First-principles data

compound & symmetry & system & theory & remark & result & experiment \\
\hline
tungsten monophosphide (WP) & P-6m2 & neutral V_P, 36-atom simulation cell, W-rich chemical potentials & GGA-PBE & - & defect formation energy 1.81 eV & - \\
B2 AlPd & Pm-3m & - & SCAN & - & density of states within about 0.2 eV of the Fermi energy 0.299 states/eV per atom & - \\
Ag3Au2CuSn6 & R-3 & - & LAK & doubtful: it includes the strain energy of another functional's geometry & mixing energy relative to Au5CuSn6 and Ag5CuSn6 in the R-3 structure -38.68 meV atom⁻¹ & - \\
ordered GaSe0.25S0.75 & Imm2 & - & HSE06@PBE & - & calculated widest band gap in the vicinity of the Fermi level 2.100 eV; calculated HOMO-LUMO gap 2.100 eV & - \\
ordered CoGe0.25Si0.75 & R3 & neutral Si_Ge, 32-atom supercell, elemental reference states & GGA-PBEsol & - & defect formation energy -0.94 eV & - \\
ordered Ba0.5Sr0.5Sb3 & P4/mmm & - & GGA-PBE & - & volume 30.6 Å^3/atom & - \\
B1 strontium monoselenide(110) & - & film thickness 13.2 Å & PBEsol+D3(BJ) & - & electron affinity 2.42 eV & SrSe (Fm-3m): electron affinity = 1.77 eV (temperature dependence of conductivity and thermionic emission) \\
Zn2CdS3 & Cmc21 & - & LDA & - & volume 20.4 Å^3/atom & - \\
TaGeSi(0001) & P3212 & film thickness 6.7 Å & r²SCAN & - & electron work function 4.32 eV & - \\
ordered In0.5Ga0.5S & P63mc & ultrathin sheet, 1 layer thick & r2SCAN+D4 & doubtful & ionization potential 6.80 eV & - \\
CsGeBr2Cl(010) & Cm & film thickness 8.0 Å & GGA-PBE & - & specific surface energy 0.06 J m-2 & - \\
wurtzite zinc monoselenide(10-10) & P63mc & film thickness 6.9 Å & HSE06@PBE & - & calculated direct band gap 2.880 eV & bulk ZnSe (wurtzite, P63mc): band gap = 2.8 eV (0 K, direct) \\
Ba2CuHgS4 & P4/mmm & Se_S (5-fold site), 1/16 substitution & GGA-PBEsol & - & substitution energy 0.09 eV & - \\
vanadium(IV) oxide(R) & - & neutral Vac_O, periodic cell with 24 atoms & GGA-PBEsol & - & average outward breathing displacement of the defect's nearest neighbours 0.326 Å; maximum atomic displacement in the host lattice 0.385 Å & - \\
ordered Ga0.2Al0.8P(100) & I-4 & film thickness 13.0 Å & MS2 & doubtful: it includes the strain energy of another functional's geometry & specific surface energy 1.73 J m-2 & - \\
Ag3Sn & P-6m2 & Bi_Sn, 25% Bi-doped & WC+SOC & - & density of states within about 0.4 eV of the Fermi energy 0.309 states/eV per atom & - \\
Ti4ZnSnN2 & P-6m2 & neutral Zn_Sn, 32-atom supercell, elemental reference states & MACE-MPA-0 (machine-learned potential) & - & defect formation energy -0.05 eV & - \\
anhydrite II (anhydrous calcium sulfate) & - & (100) surface, film thickness 3.5 Å & LDA & - & ionization potential 7.37 eV & - \\
ordered Sn0.125Ge0.875 & Pmm2 & - & LAK & - & density of states within about 0.4 eV of the Fermi energy 0.020 states/eV per atom & - \\
Ge2N2O & Cmc21 & - & HSE06@PBE & - & calculated direct band gap 4.002 eV & - \\
Ca4In2N & I41/amd & C_N, 1/4 substitution & GGA-PBEsol & - & unit-cell edge length a 4.876 Å; unit cell dimension c 29.01 Å; ⟨d⟩ from the doped site to its 6 NNs 2.432 Å; relative change in volume per atom 1.986 % & - \\
ErP & Fm-3m & - & r²SCAN & - & maximum local spin moment 2.860 Bohr magnetons & ordered moment = 5.7 μB (for Er) \\
wurtzite indium mononitride(11-20) & - & film thickness 7.1 Å & GGA-PBEsol & - & ionization potential 5.43 eV & - \\
WVS4 & P-6m2 & Bi_V, 1/4 substitution & PBE+D3(BJ) & - & unit-cell edge length a 3.227 Å; unit cell dimension c 11.90 Å; ⟨d⟩ from the doped site to its 6 NNs 2.621 Å; relative change in volume per atom 5.743 % & - \\
defect chalcopyrite zinc indium telluride & - & - & PBEsol0 & - & calculated energy gap 2.06 eV & band gap = 1.4 eV (roughly, a direct gap, at an unstated temperature, by optical absorption) \\
orthorhombic PtSi & Pnma & Ga substituting for Si, 1 in 16 & GGA-PBEsol & - & unit-cell edge length a 5.575 Å; b 3.608 Å; unit cell dimension c 5.938 Å; ⟨d⟩ from the doped site to its 8 NNs 2.649 Å; relative change in volume per atom 0.293 % & - \\
MgCdZn3S5 & R3m & (11-20) surface, 3.9 Å film & GGA-PBEsol & - & ionization potential 6.29 eV & - \\
aluminum chloride oxide (AlOCl) & Pmmn & ultrathin sheet, 1 layer thick & PBE+D3 & - & ionization potential 7.85 eV & - \\
B1 lead monosulfide(001) & - & film thickness 17.7 Å & GGA-PBEsol & - & electron affinity 3.54 eV & PbS (Fm-3m): electron affinity = 4.6 eV (300 K) \\
MgCdZn3Se5 & R3m & (11-20) surface, 8.2 Å film & GGA-PBEsol & - & specific surface energy 0.36 J m-2 & - \\
Ga2NAs & R3m & - & PET-MAD-S 1.6 (machine-learned potential) & - & ΔEf -0.17 eV per atom & - \\
BiSbSeTe2 & R3m & ultrathin sheet, 1 layer thick & r2SCAN+D3(BJ) & doubtful & electron affinity 4.26 eV & - \\